Calculated properties

tetragonal PbTiO3 (space group P4mm), +2.4% equibiaxial strain in (001), other strain components zero
functional: HSE06
calculated band gap: 3.01 eV

ordered AlP0.5Sb0.5 (space group P-4m2), uniaxially strained by +1% along [100]
functional: GW (G₀W₀@PBE)
calculated band gap: 1.18 eV

Co1 Ni1 Ta2 (space group Pmmm), keeping the W2CoNi lattice
functional: PBE
calculated band gap: 0.00 eV

ZrNbMoC2 (space group R3m)
functional: LDA
calculated band gap: 0.00 eV

Al2 As2 In1 P1 (space group P3m1), uniaxially strained by -2.25% along [1-100]
functional: GLLB-SC
calculated band gap: 1.45 eV

Na1 S2 Ti1 (space group R-3m)
functional: revTPSS
calculated band gap: 0.00 eV

cubic AlP
functional: GW (G₀W₀@PBE)
calculated band gap: 2.36 eV
lab value: band gap 2.45 eV (zincblende, 298 K, indirect)

InAlN2 (space group P3m1)
functional: HSE06
calculated band gap: 2.11 eV
lab value: Al0.5In0.5N (alloy, wurtzite, P63mc): optical gap 2.56 eV (film, sputtered on sapphire, degenerate n-type 10^20-10^21 cm-3, Burstein-Moss shifted)

ordered KMgSb0.5P0.5 (space group Imma)
functional: rev-vdW-DF2
calculated band gap: 1.34 eV

Al2 N3 Sc1 (space group P3m1), keeping the GaAl2N3 lattice
functional: GW (G₀W₀@PBE)
calculated band gap: 4.02 eV

Ba2N (space group R-3m), +3% biaxial strain in the (0001) plane
functional: LDA
calculated band gap: 0.00 eV
lab value: unstrained Ba2N (R-3m): band gap 0 eV (metallic, no gap)

Ag1 F1 Sr1 Te1 (space group P4/nmm), keeping the BaAgTeF lattice
functional: HSE06@PBE
calculated band gap: 2.01 eV

Ge1 Mg1 P2 (space group P3m1)
functional: AM05
calculated band gap: 0.00 eV
lab value: Ge1 Mg1 P2 (sphalerite, F-43m): band gap 2.0 eV

Pt1 Sn1 Ti1 (space group F-43m), keeping the TiPtGe lattice
functional: PBEsol0
calculated band gap: 2.45 eV

cubic Na3Sb
functional: PBEsol
calculated band gap: 0.49 eV
lab value: Na3Sb (hexagonal, P63/mmc): band gap 1.1 eV (n-type photocathode)

O1 Zn1 (space group F-43m), +2% isotropic strain within the (001) plane
functional: GW (G₀W₀@PBE)
calculated band gap: 1.70 eV
lab value: unstrained O1 Zn1 (zinc blende, F-43m): band gap 3.27 eV